First-principles data

Q: What does HSE give for Ta<sub>5</sub>Ti<sub>3</sub> [Im-3m] (on the lattice of Ta5W3) (remark: without LO-TO splitting)?
A: The maximum zone-center phonon frequency (no LO-TO splitting) is 228 cm⁻¹.

Task: estimate the HSE result for LiBSe<sub>2</sub> [I-42d] (-1% uniaxial strain along [001]).
Answer: mean atomic volume 17.5 A^3/atom

Q: What does HSE give for Ba<sub>2</sub>CN<sub>2</sub>Cl<sub>2</sub> [C2/m] (remark: doubtful)?
A: The hole effective mass (harmonic mean over directions) is 5.138 m0.

Task: estimate the GGA-PBEsol result for ordered Mg<sub>0.4</sub>Zn<sub>0.6</sub>S [Imm2].
Answer: calculated direct band gap 2.436 eV

Q: What does GGA-PBEsol give for SrMnIn<sub>3</sub> [Pm-3m]?
A: The maximum spin magnetic moment on a single atom is 2.323 Bohr magnetons.

Q: What does HSE06+D3(BJ) give for C12H16CdN2S8 [C2/m] (remark: doubtful)?
A: The hole effective mass (harmonic mean over directions) is 2.713 m0.

In experiments on NiO (Fm-3m), the ordered moment is 1.81 μB (single crystal, for Ni, spin moment gS, neutron diffraction).
Task: estimate the LDA result for rocksalt nickel(II) oxide (spins alternating (111) planes).
Answer: maximum spin magnetic moment on a single atom 1.087 Bohr magnetons

Q: What does HSE give for ordered ZnS<sub>0.25</sub>Se<sub>0.75</sub> [Amm2] (-1% uniaxial strain along [010])?
A: The calculated band gap is 2.54 eV.

Task: estimate the PET-OMAD-S (machine-learned potential) result for GeSi<sub>8</sub>C<sub>3</sub> [P3m1].
Answer: min. optical phonon freq. at Γ (imag. as negative) 63.42 cm⁻¹

Task: estimate the SevenNet-l3i5 (machine-learned potential) result for ordered Cs<sub>0.75</sub>Na<sub>0.25</sub>Te [Immm].
Answer: mean atomic volume 51.0 A^3/atom

In the lab, unstrained SiO2 (C2/c) shows a volume of 11.38 Å³/atom (diffraction).
Task: estimate the PET-MAD-S 1.6 (machine-learned potential) result for coesite (silica) (+0.8% biaxial strain in the (010) plane).
Answer: mean atomic volume 11.6 A^3/atom

Task: estimate the HSE result for GaAl<sub>3</sub>P<sub>2</sub>Sb<sub>2</sub> [Cm] (+3% biaxial strain in the (001) plane).
Answer: calculated direct band gap 0.721 eV, ΔE vs. the undeformed cell 17.25 meV per atom and ⟨σ<sub>∥</sub>⟩ (tension positive) 3.636 GPa